Computed values

[r2SCAN meta-GGA] Co3Sn2Se2 in R-3m, Ga substituting for Sn (8-fold site), 1 in 8 (remark: doubtful): net spin magnetisation per cell = 13.91 Bohr magnetons
[PBEsol+D3(BJ)] thortveitite-type In2Ge2O7: calculated band gap = 1.94 eV [lab value: band gap 4.43 eV]
[rev-vdW-DF2] BiSe2 in P-1, Si substituting for Bi, 1 in 12 (remark: doubtful: it includes the strain energy of another functional's geometry): substitution energy = 1.05 eV
[DFT (PBEsol)] TiNbGe(100) slab in I4/mmm, 11.2 Å thin film: calculated band gap = 0.00 eV
[rev-vdW-DF2] Hf2TiRh2NiAl3 in Amm2: density of states within about 0.4 eV of the Fermi energy = 0.528 states/eV per atom
[DFT (PBEsol)] tetragonal AgGaS2, niobium dopant on a silver site (Nb_Ag), on 1 of 8 sublattice sites: substitution energy = 1.72 eV
[PBEsol+SOC] CoCu2Al4(010) slab in Cm, 4.1 Å thin film: γ_surf = 1.71 J m-2
[HSE06 hybrid DFT] Be3Zn3Si5GeAs12 in P1: calculated band gap = 1.71 eV
[DFT (PBEsol)] Ni2Au2In in C2/c, mercury dopant on a gold site (Hg_Au) (next to 2 Au, 2 In and 6 Ni), on 1 of 12 sublattice sites: substitution energy = 0.19 eV
[DFT-LDA] DyTl in Pm-3m: total magnetic moment per atom = 2.28 Bohr magnetons per atom
[r2SCAN meta-GGA] MgBe3Po4 in P-43m: transverse wave speed cT in a polycrystalline solid = 1.891 km/s, ΘD (elastic) = 206.2 K
[r2SCAN+SOC] TiAl2 in I41/amd, Sn substituting for Ti, 1 in 8 (remark: doubtful: it includes the strain energy of another functional's geometry): substitution energy = 2.98 eV
[mBEEF] AgBSe2, germanium dopant on a boron site (Ge_B) in a sheet, on 1 of 8 sublattice sites (remark: doubtful: it includes the strain energy of another functional's geometry): substitution energy = 0.63 eV
[DFT (PBEsol)] Ba2Au3(11-20) slab in R-3m, 11.9 Å thin film: γ_surf = 0.64 J m-2
[SevenNet-l3i5 (machine-learned potential)] Ga3BAs4 in P1, neutral gallium vacancy (V_Ga) (site 3 of 3), 32-atom supercell, elemental reference states: formation energy = 1.57 eV
[r2SCAN meta-GGA] Hf2TiVO8 in Pmmm, neutral titanium on the hafnium site (Ti_Hf) (site 2 of 2), 36-atom supercell, elemental reference states (remark: doubtful): formation energy = 1.36 eV
[DFT-LDA] ScCu4Al in F-43m, neutral N interstitial, 24-atom cell: density of states within about 0.4 eV of the Fermi energy = 0.332 states/eV per atom
[DFT (PBEsol)] Sr2Nb2O7(110) slab in C2/m, 11.2 Å thin film: ionisation energy = 6.17 eV
[HISS] PdCuSn4 in Fmmm: density of states within about 0.4 eV of the Fermi energy = 0.329 states/eV per atom
[r2SCAN+rVV10] YAg2Al in Fm-3m, (110) surface, 11.9 Å film: density of states within about 0.2 eV of the Fermi energy = 0.480 states/eV per atom
[r2SCAN+rVV10] Hf2SnSe5Te in Cm, neutral interstitial tin (Sn_i), 27-atom supercell, elemental reference states (remark: doubtful: it includes the strain energy of another functional's geometry): formation energy = 0.17 eV
[DFT-LDA] Hf2Ge in I4/mcm: density of states within about 0.4 eV of the Fermi energy = 0.442 states/eV per atom
[r2SCAN meta-GGA] CuIn4AlO8 in F-43m, neutral oxygen vacancy (V_O) (next to 1 Cu and 3 In), 28-atom supercell: average displacement of first-nearest-neighbor atoms away from the defect site = -0.211 Å, maximum host-atom displacement = 0.881 Å
[r2SCAN meta-GGA] bilayer manganite Sr2LaMn2O7: density of states within about 0.4 eV of the Fermi energy = 0.081 states/eV per atom, near-EF spin polarization = 99.07 %, highest spin moment of any atom = 3.080 Bohr magnetons [lab value: ordered moment 2.63 μB (bilayer Ruddlesden-Popper, tetragonal, type-A AFM, for Mn, 20 K, single crystal neutron diffraction)]
[SG4] Cs2AgBiCl6 in I4/m: CBM effective mass = 0.38 m0
[r2SCAN meta-GGA] Ag2Sn, (100) film, about 7 Å thick, with In for the outermost Sn (remark: doubtful): density of states within about 0.2 eV of the Fermi energy = 0.398 states/eV per atom
[DFT (PBEsol)] TiNbPdZn(110) slab in P4mm, 5.9 Å thin film: γ_surf = 2.01 J m-2
[AM05] rhombohedral NaN3, carbon dopant on a nitrogen site (C_N) (4-fold site), on 1 of 39 sublattice sites: net spin magnetisation per cell = 1 Bohr magnetons, highest spin moment of any atom = 0.366 Bohr magnetons
[HISS] PtAgBi6 in R-3, cadmium dopant on a silver site (Cd_Ag), on 1 of 4 sublattice sites (remark: doubtful): density of states within about 0.4 eV of the Fermi energy = 0.390 states/eV per atom
[v2-sregTM] ZrCoSi in P4/nmm: density of states within about 0.2 eV of the Fermi energy = 0.787 states/eV per atom
[DFT (PBEsol)] Cu3Au-type Pt3Sn, cadmium dopant on a platinum site (Cd_Pt), on 1 of 24 sublattice sites: substitution energy = 0.58 eV
[r2SCAN+SOC] CaPtAuAl2(100) slab in P4/nmm, 6.4 Å thin film (remark: doubtful: it includes the strain energy of another functional's geometry): γ_surf = 1.11 J m-2